Q: What does PBE give for BHf4Mo2N (space group P-3m1, No. 164)?
A: The a-axis lattice constant is 3.194 Å, the c lattice constant is 14.53 Å, the calculated density is 12.03 g/cc and the nearest-neighbor distance averaged over all atoms is 2.460 Å.

Q: What does PBEsol give for Co3NiSi8 (space group C2/m, No. 12) (+1.5% equibiaxial strain in (100))?
A: The a-axis lattice constant is 12.37 Å, the length of lattice vector b is 3.820 Å, the c lattice constant is 6.616 Å, the calculated density is 4.970 g/cc, the nearest-neighbor distance averaged over all atoms is 2.299 Å and the smallest first-neighbour distance of cobalt is 2.283 Å.

Task: estimate the PBEsol result for AlGa7P8 (space group P-4m2, No. 115) (-2.4% equibiaxial strain in (001)).
Answer: a-axis lattice constant 3.758 Å, c lattice constant 22.23 Å, calculated density 4.037 g/cc, nearest-neighbor distance averaged over all atoms 2.336 Å, smallest first-neighbour distance of gallium 2.335 Å and maximum first-shell Ga–neighbour separation r_max 2.338 Å

Q: What does PBEsol give for FeGaO3 (space group R-3, No. 148) (-1.5% uniaxial strain parallel to [1-100])?
A: The a-axis lattice constant is 4.981 Å, the c lattice constant is 13.60 Å, the calculated density is 5.856 g/cc, the nearest-neighbor distance averaged over all atoms is 1.925 Å, the smallest first-neighbour distance of gallium is 1.929 Å and the maximum first-shell Ga–neighbour separation r_max is 2.076 Å.
Experimentally, unstrained FeGaO3 (phase not stated) has a density of 5.53 g/cm³ (Ga(2-x)Fe(x)O3 with x about 1, orthorhombic).

Task: estimate the PBEsol result for Co4NiRh (space group P3m1, No. 156) (under 6 GPa).
Answer: a-axis lattice constant 2.497 Å, c lattice constant 12.02 Å, calculated density 10.16 g/cc, nearest-neighbor distance averaged over all atoms 2.428 Å, smallest first-neighbour distance of rhodium 2.497 Å and maximum first-shell Rh–neighbour separation r_max 2.573 Å

Task: estimate the PBE+D3(BJ) result for SbTe4V (space group Pmn2_1, No. 31) (-2% equibiaxial strain in (001)).
Answer: a-axis lattice constant 3.535 Å, length of lattice vector b 6.314 Å, c lattice constant 13.98 Å, calculated density 7.272 g/cc, nearest-neighbor distance averaged over all atoms 2.772 Å and smallest first-neighbour distance of tellurium 2.705 Å

Q: What does PBEsol give for Al5AsIn2P2Sb4 (space group Cm, No. 8)?
A: The a-axis lattice constant is 18.39 Å, the length of lattice vector b is 4.228 Å, the c lattice constant is 10.38 Å, the calculated density is 4.383 g/cc, the nearest-neighbor distance averaged over all atoms is 2.523 Å and the angle between the a and c axes of the conventional cell is 111.9 deg.

Task: estimate the rev-vdW-DF2 result for PtNiSTe (space group R3m).
Answer: a-axis lattice constant 3.806 Å, c lattice constant 18.79 Å, calculated density 8.739 g/cc and nearest-neighbor distance averaged over all atoms 2.393 Å

Q: What does PBE give for Ge5N8Si (space group R-3m, No. 166) (+1.5% equibiaxial strain in (0001))?
A: The a-axis lattice constant is 5.904 Å, the c lattice constant is 14.18 Å, the calculated density is 5.859 g/cc, the nearest-neighbor distance averaged over all atoms is 1.943 Å, the smallest first-neighbour distance of nitrogen is 1.890 Å and the maximum first-shell N–neighbour separation r_max is 2.021 Å.

Task: estimate the LDA result for MoN2Ti (space group P6_3/mmc, No. 194).
Answer: a-axis lattice constant 2.817 Å, c lattice constant 10.99 Å, calculated density 7.553 g/cc, nearest-neighbor distance averaged over all atoms 2.124 Å, smallest first-neighbour distance of titanium 2.140 Å and maximum first-shell Ti–neighbour separation r_max 2.140 Å

Q: What does PBE give for CoF4Li (space group P2_1/c, No. 14) (-3% uniaxial strain parallel to [100]) (remark: not the ground state)?
A: The a-axis lattice constant is 5.364 Å, the length of lattice vector b is 4.845 Å, the c lattice constant is 5.594 Å, the calculated density is 3.522 g/cc, the nearest-neighbor distance averaged over all atoms is 1.917 Å and the smallest first-neighbour distance of fluorine is 1.836 Å.
In the lab, CoF4Li (P21/c) shows a = 5.435, b = 4.653, c = 5.539 Å (170 K, neutron powder diffraction, on the paper's own axes).

Q: What does rev-vdW-DF2 give for C4Ge3Si7 (space group R3m, No. 160) (under 0.5 GPa)?
A: The a-axis lattice constant is 3.044 Å, the c lattice constant is 74.73 Å, the calculated density is 3.843 g/cc, the nearest-neighbor distance averaged over all atoms is 2.088 Å, the smallest first-neighbour distance of silicon is 1.847 Å and the maximum first-shell Si–neighbour separation r_max is 2.749 Å.

Q: What does PBE give for KNbO3 (space group Amm2) (+1% uniaxial strain along [100])?
A: The a-axis lattice constant is 4.024 Å, the length of lattice vector b is 5.767 Å, the c lattice constant is 5.798 Å, the calculated density is 4.443 g/cc, the nearest-neighbor distance averaged over all atoms is 2.084 Å and the smallest first-neighbour distance of oxygen is 1.875 Å.
In the lab, KNbO3 (orthorhombic perovskite, Amm2) shows a = 3.971, b = 5.693, c = 5.713 Å (ceramic, 300 K, Amm2 setting, X-ray diffraction, on the paper's own axes). In the lab, unstrained KNbO3 (distorted perovskite, Amm2) shows a density of 4.62 g/cm³.

Task: estimate the PBE result for PbSiGe2 (space group Pmm2) (+4.5% uniaxial strain along [100]).
Answer: a-axis lattice constant 4.391 Å, length of lattice vector b 4.236 Å, c lattice constant 5.981 Å, calculated density 5.680 g/cc, nearest-neighbor distance averaged over all atoms 2.577 Å and smallest first-neighbour distance of lead 2.683 Å

Q: What does PBE give for CoGeIrSi (space group P2_1, No. 4) (-1.5% uniaxial strain parallel to [100])?
A: The a-axis lattice constant is 4.569 Å, the length of lattice vector b is 4.811 Å, the c lattice constant is 4.819 Å, the calculated density is 11.04 g/cc, the nearest-neighbor distance averaged over all atoms is 2.345 Å and the smallest first-neighbour distance of germanium is 2.377 Å.

Q: What does PBE+D3(BJ) give for S7SeVW3 (space group P3m1, No. 156) (-1% equibiaxial strain in (0001))?
A: The a-axis lattice constant is 3.135 Å, the c lattice constant is 24.15 Å, the calculated density is 7.315 g/cc, the nearest-neighbor distance averaged over all atoms is 2.395 Å, the smallest first-neighbour distance of selenium is 2.521 Å and the maximum first-shell Se–neighbour separation r_max is 2.521 Å.